Calculated properties

Within DFT (r2SCAN), Hf3Ti3Al2 (Pmm2) is found to have a calculated band gap of 0.00 eV. orthorhombic Ni3 Pd2 Pt1 Si4 (Amm2, orthorhombic) was studied in DFT (r2SCAN), where its calculated band gap equals 0.00 eV. Within hybrid DFT (HSE06), hexagonal Cu4 Ge2 Ti3 (10-10) (P-62m, hexagonal) (10.6 Å film) is found to have a calculated band gap of 0.00 eV. The (100) surface of LaRhNiGa2 (P4/nmm) (6.4 Å film) was studied in HISS, where its calculated band gap equals 0.00 eV. Within DFT (LDA), orthorhombic Ga1 In4 P4 Sb1 (Imm2, orthorhombic) is found to have a calculated band gap of 0.00 eV. monoclinic C1 Ge9 (010) (Cm, monoclinic) (3.9 Å film) was studied in hybrid DFT (HSE06) (remark: doubtful), where its calculated band gap equals 0.45 eV. tetragonal Ag5 Au4 (100) (I4/mmm, tetragonal) (8.6 Å film) was studied in DFT (LDA), where its calculated band gap equals 0.00 eV. Within hybrid DFT (HSE06), a sheet of CrPS4 (C2/m) (2 layers) is found to have a calculated band gap of 2.15 eV. When bulk CrPS4 (C2/m) is measured, the optical gap is 1.4 eV (optical absorption edge). Within DFT (LDA), orthorhombic Al2 Cu1 Pd6 (Fmmm, orthorhombic) is found to have a calculated band gap of 0.00 eV. Within r2SCAN+rVV10, tetragonal Co1 Fe2 (110) (I4/mmm, tetragonal) (9.9 Å film) is found to have a calculated band gap of 0.00 eV. Within DFT (LDA), hexagonal Cr1 Ge1 (10-10) (P6/mmm, hexagonal) (18.6 Å film) is found to have a calculated band gap of 0.00 eV. cubic C2 N4 Sn1 (Pn-3m, cubic) was studied in hybrid DFT (HSE06), where its calculated band gap equals 5.18 eV. Within HISS, the (110) surface of LiAlTe2 (I-42d) (6.7 Å film) is found to have a calculated band gap of 2.86 eV. The (110) surface of AgSnSb (F-43m) (11.9 Å film) was studied in DFT (LDA), where its calculated band gap equals 0.00 eV. A film with its surfaces parallel to the (10-10) planes of Au4 Mg3 Y2 (about 8 Å thick (on the ordered crystal's own axes), with Ag for the outermost Au) was studied in rev-vdW-DF2, where its calculated band gap equals 0.00 eV. orthorhombic Ag1 Al2 Si1 Sr1 (100) (Imm2, orthorhombic) (6.3 Å film) was studied in HISS+SOC, where its calculated band gap equals 0.00 eV. Within HISS, trigonal As1 Hf4 P1 Sb2 (11-20) (P-3m1, trigonal) (9.5 Å film) is found to have a calculated band gap of 0.00 eV. Within r2SCAN+SOC, tetragonal In3 Ti1 (100) (I4/mmm, tetragonal) (4.2 Å film) is found to have a calculated band gap of 0.00 eV. Within DFT (LDA), the (11-20) surface of Zr4GeC2As (P-6m2) (6.7 Å film) is found to have a calculated band gap of 0.00 eV. Within r2SCAN+rVV10, the (010) surface of BaPd2Al5 (Immm) (11.0 Å film) is found to have a calculated band gap of 0.00 eV. Within hybrid DFT (HSE06), tetragonal Pd1 Ta2 (001) (P4/nmm, tetragonal) (9.3 Å film) is found to have a calculated band gap of 0.00 eV. Within vdW-DF-cx, TaIr5 (Cmmm) is found to have a calculated band gap of 0.00 eV. Within DFT (r2SCAN), MgLaZnIn2 (I-4m2) is found to have a calculated band gap of 0.00 eV. hexagonal As2 O6 Sr1 (10-11) (P63/mcm, hexagonal) (3.9 Å film) was studied in hybrid DFT (HSE06), where its calculated band gap equals 5.42 eV. orthorhombic Cd2 O1 S1 (110) (Cmc21, orthorhombic) (7.0 Å film) was studied in hybrid DFT (HSE06) (remark: doubtful: the cells may differ in a second way, such as a distortion that only some of them made, so their differences needn't come from the stated change), where its calculated band gap equals 2.32 eV. rhombohedral Mg2 O8 Sr1 V2 (R3m, rhombohedral) was studied in DD-r2SCANH, where its calculated band gap equals 5.55 eV. Within hybrid DFT (HSE06), monoclinic Ag1 Ba1 Sb1 Se3 (010) (P21/m, monoclinic) (10.6 Å film) is found to have a calculated band gap of 1.51 eV. IrRhCoAl3 (P4mm) was studied in HSEsol, where its calculated band gap equals 0.00 eV. hexagonal Ga1 Pd2 Sr1 (10-10) (P63/mmc, hexagonal) (3.8 Å film) was studied in hybrid DFT (HSE06), where its calculated band gap equals 0.00 eV. ilmenite-type ZnGeO3 (10-11) (R-3, rhombohedral) (12.4 Å film) was studied in HSEsol, where its calculated band gap equals 3.54 eV. Within GAM, monoclinic Fe3 Ni1 Pt2 (100) (C2/m, monoclinic) (6.4 Å film) is found to have a calculated band gap of 0.00 eV. Within hybrid DFT (HSE06), the (11-20) surface of KCrOsO6 (P312) (5.1 Å film) (remark: not the ground state) is found to have a calculated band gap of 3.04 eV.